Calculated properties

r²SCAN+rVV10 shifted to the HSE06 gap gives YScI6 [C2, no. 5] a refractive index at long wavelengths of 2.14, an electronic permittivity of 4.59, a refractive index at 589 nm of 2.26, a birefringence at long wavelengths of 0.046, a birefringence at 589 nm of 0.066 and a Abbe number of 12.
r²SCAN shifted to the HSE06 gap predicts that Ba4Pd3ThO12 [R-3m] has a refractive index at long wavelengths of 2.30, an electronic permittivity of 5.30, a refractive index at 589 nm of 2.41, a birefringence at long wavelengths of 0.138, a birefringence at 589 nm of 0.164 and a Abbe number of 15.
r²SCAN+U shifted to the HSE06 gap gives Ba2TaMoO6 [Fm-3m] a refractive index at long wavelengths of 2.33, an electronic permittivity of 5.43, a refractive index at 589 nm of 2.50, an onset of direct absorption at 1 per μm of 2.94 eV, a calculated onset above band gap of 1.36 eV and an onset of direct absorption at 10 per μm of 3.04 eV.
r²SCAN+U+rVV10 shifted to the HSE06 gap gives Rb2MnBr5 [I4mm, no. 107] a refractive index at long wavelengths of 2.19, an electronic permittivity of 4.79, a refractive index at 589 nm of 1.49, a birefringence at long wavelengths of 0.436, a birefringence at 589 nm of 0.093 and an onset of direct absorption at 1 per μm of 1.38 eV.
r²SCAN+U shifted to the HSE06 gap gives Li2Mn2OF6 [P-1, no. 2] a refractive index at long wavelengths of 1.63, an electronic permittivity of 2.66, a refractive index at 589 nm of 1.66, a birefringence at long wavelengths of 0.135, a birefringence at 589 nm of 0.153 and a Abbe number of 27.
r²SCAN+rVV10 shifted to the HSE06 gap gives CsAgSnCl6 [P312] a refractive index at long wavelengths of 1.68, an electronic permittivity of 2.83, a refractive index at 589 nm of 1.71, a birefringence at long wavelengths of 0.014, a birefringence at 589 nm of 0.017 and a Abbe number of 34.
r²SCAN+rVV10 shifted to the HSE06 gap gives CdSb2 [Pna2_1, no. 33] a refractive index at long wavelengths of 3.41, an electronic permittivity of 11.7, a refractive index at 589 nm of 4.60, a birefringence at long wavelengths of 0.072, a birefringence at 589 nm of 0.473 and an onset of direct absorption at 1 per μm of 1.35 eV.
r²SCAN+rVV10 shifted to the HSE06 gap predicts that C16H18N2O3 [P2_1, no. 4] has a refractive index at long wavelengths of 1.76, an electronic permittivity of 3.09, a refractive index at 589 nm of 1.80, a birefringence at long wavelengths of 0.283, a birefringence at 589 nm of 0.322 and a Abbe number of 23.
r²SCAN+U shifted to the HSE06 gap gives VP2O7 [P2_1/c, no. 14] a refractive index at long wavelengths of 1.80, an electronic permittivity of 3.25, a refractive index at 589 nm of 1.86, a birefringence at long wavelengths of 0.202, a birefringence at 589 nm of 0.247 and a Abbe number of 17.
r²SCAN shifted to the HSE06 gap predicts that BaNb2O6 (barium metaniobate) [Pbam, no. 55] has a refractive index at long wavelengths of 2.15, an electronic permittivity of 4.63, a refractive index at 589 nm of 2.21, a birefringence at long wavelengths of 0.139, a birefringence at 589 nm of 0.170 and a Abbe number of 26.
r²SCAN shifted to the HSE06 gap predicts that BaGd2PtO5 [P4/mbm, no. 127] has a refractive index at long wavelengths of 2.23, an electronic permittivity of 4.97, a refractive index at 589 nm of 2.29, a birefringence at long wavelengths of 0.044, a birefringence at 589 nm of 0.055 and a Abbe number of 26.
r²SCAN+rVV10 shifted to the HSE06 gap gives PuP2O6F2 [C2/m] a refractive index at long wavelengths of 1.66, an electronic permittivity of 2.77, a refractive index at 589 nm of 1.69, a birefringence at long wavelengths of 0.115, a birefringence at 589 nm of 0.138 and a Abbe number of 31.
r²SCAN shifted to the HSE06 gap predicts that RbLiNbF6 [P-31c, no. 163] has a refractive index at long wavelengths of 1.44, an electronic permittivity of 2.07, a refractive index at 589 nm of 1.45, a birefringence at long wavelengths of 0.002, a birefringence at 589 nm of 0.002 and an onset of direct absorption at 1 per μm of 7.24 eV.
r²SCAN shifted to the HSE06 gap predicts that RbMoO2F3 [Imma, no. 74] has a refractive index at long wavelengths of 1.68, an electronic permittivity of 2.83, a refractive index at 589 nm of 1.71, a birefringence at long wavelengths of 0.237, a birefringence at 589 nm of 0.261 and a Abbe number of 36.
r²SCAN shifted to the HSE06 gap gives YCuMgSe3 [P2_1/m, no. 11] a refractive index at long wavelengths of 2.70, an electronic permittivity of 7.31, a refractive index at 589 nm of 2.99, a birefringence at long wavelengths of 0.158, a birefringence at 589 nm of 0.200 and an onset of direct absorption at 1 per μm of 2.10 eV.
r²SCAN+U shifted to the HSE06 gap gives Sr2HoMoO6 [P2_1/c, no. 14] a refractive index at long wavelengths of 2.20, an electronic permittivity of 4.83, a refractive index at 589 nm of 1.72, a birefringence at long wavelengths of 0.043, a birefringence at 589 nm of 0.440 and an onset of direct absorption at 1 per μm of 1.75 eV.
r²SCAN+rVV10 shifted to the HSE06 gap predicts that CsCdPuSe3 [Cmcm, no. 63] has a refractive index at long wavelengths of 2.22, an electronic permittivity of 4.91, a refractive index at 589 nm of 2.33, a birefringence at long wavelengths of 0.149, a birefringence at 589 nm of 0.218 and an onset of direct absorption at 1 per μm of 2.73 eV.
r²SCAN shifted to the HSE06 gap + spin-orbit coupling predicts that Ca2PbMgTe4 [P2/m, no. 10] has a refractive index at long wavelengths of 2.93, an electronic permittivity of 8.56, a refractive index at 589 nm of 3.52, a birefringence at long wavelengths of 0.069, a birefringence at 589 nm of 0.356 and an onset of direct absorption at 1 per μm of 2.14 eV.
r²SCAN shifted to the HSE06 gap predicts that CsSO3F [P21/c] has a refractive index at long wavelengths of 1.52, an electronic permittivity of 2.30, a refractive index at 589 nm of 1.53, a birefringence at long wavelengths of 0.030, a birefringence at 589 nm of 0.031 and a Abbe number of 83. As measured, CsSO3F (phase not stated) has a refractive index of 1.4755 (at 589 nm, in the basal plane).
r²SCAN shifted to the HSE06 gap + spin-orbit coupling gives Rb5AtCl4 [C2/m, no. 12] a refractive index at long wavelengths of 1.62, an electronic permittivity of 2.63, a refractive index at 589 nm of 1.65, a birefringence at long wavelengths of 0.006, a birefringence at 589 nm of 0.008 and a Abbe number of 31.
r²SCAN shifted to the HSE06 gap + spin-orbit coupling predicts that KPb2YBr8 [P2/m, no. 10] has a refractive index at long wavelengths of 2.01, an electronic permittivity of 4.04, a refractive index at 589 nm of 2.11, a birefringence at long wavelengths of 0.053, a birefringence at 589 nm of 0.059 and a Abbe number of 13.
r²SCAN+rVV10 shifted to the HSE06 gap predicts that RaSrBr4 [R-3m] has a refractive index at long wavelengths of 1.79, an electronic permittivity of 3.20, a refractive index at 589 nm of 1.82, a birefringence at long wavelengths of 0.001, a birefringence at 589 nm of 0.001 and a Abbe number of 36.
r²SCAN shifted to the HSE06 gap gives Ca3P4 [Fdd2, no. 43] a refractive index at long wavelengths of 3.08, an electronic permittivity of 9.50, a refractive index at 589 nm of 3.97, a birefringence at long wavelengths of 0.427, a birefringence at 589 nm of 0.873 and an onset of direct absorption at 1 per μm of 1.78 eV.
r²SCAN+rVV10 shifted to the HSE06 gap gives Cs2Ag2CaCl6 [C2/m, no. 12] a refractive index at long wavelengths of 1.72, an electronic permittivity of 2.97, a refractive index at 589 nm of 1.75, a birefringence at long wavelengths of 0.051, a birefringence at 589 nm of 0.055 and a Abbe number of 38.
r²SCAN shifted to the HSE06 gap predicts that CaGd2O4 [Fd-3m, no. 227] has a refractive index at long wavelengths of 1.88, an electronic permittivity of 3.54, a refractive index at 589 nm of 1.91, a Abbe number of 38, an onset of direct absorption at 1 per μm of 5.52 eV and a calculated onset above band gap of 0.17 eV.
r²SCAN+rVV10 shifted to the HSE06 gap predicts that CH3I [Pnma, no. 62] has a refractive index at long wavelengths of 1.82, an electronic permittivity of 3.30, a refractive index at 589 nm of 1.86, a birefringence at long wavelengths of 0.275, a birefringence at 589 nm of 0.305 and a Abbe number of 27.
r²SCAN+rVV10 shifted to the HSE06 gap predicts that KAgPuSe3 [Cmcm, no. 63] has a refractive index at long wavelengths of 2.88, an electronic permittivity of 8.31, a refractive index at 589 nm of 2.37, a birefringence at long wavelengths of 0.685, a birefringence at 589 nm of 0.296 and an onset of direct absorption at 1 per μm of 1.26 eV.
r²SCAN+U shifted to the HSE06 gap gives NaV4O8 [Cm, no. 8] a refractive index at long wavelengths of 2.60, an electronic permittivity of 6.75, a refractive index at 589 nm of 2.51, a birefringence at long wavelengths of 0.298, a birefringence at 589 nm of 1.052 and an onset of direct absorption at 1 per μm of 1.52 eV.
r²SCAN+rVV10 shifted to the HSE06 gap gives ThSnI6 [P-31c] a refractive index at long wavelengths of 2.41, an electronic permittivity of 5.79, a refractive index at 589 nm of 2.69, a birefringence at long wavelengths of 0.019, a birefringence at 589 nm of 0.051 and an onset of direct absorption at 1 per μm of 2.71 eV.
r²SCAN+U shifted to the HSE06 gap predicts that RbMnF4·H2O [C2/c, no. 15] has a refractive index at long wavelengths of 1.50, an electronic permittivity of 2.24, a refractive index at 589 nm of 1.51, a birefringence at long wavelengths of 0.070, a birefringence at 589 nm of 0.075 and a Abbe number of 55.
r²SCAN+rVV10 shifted to the HSE06 gap gives C15H8F3NO2 [Cc, no. 9] a refractive index at long wavelengths of 1.78, an electronic permittivity of 3.16, a refractive index at 589 nm of 1.83, a birefringence at long wavelengths of 0.323, a birefringence at 589 nm of 0.369 and a Abbe number of 20.
r²SCAN shifted to the HSE06 gap predicts that Pb2ZrTiO6 (PZT 50/50) [P4mm, no. 99] has a refractive index at long wavelengths of 2.36, an electronic permittivity of 5.58, a refractive index at 589 nm of 2.45, a birefringence at long wavelengths of 0.003, a birefringence at 589 nm of 0.008 and a Abbe number of 21. In experiments on PbZr0.5Ti0.5O3 (alloy, P4mm), the refractive index is 2.54 (film, ellipsometry at 633 nm). In experiments on PbZr0.5Ti0.5O3 (perovskite, P4mm), the electronic permittivity is 5.64 (film, spectroscopic ellipsometry).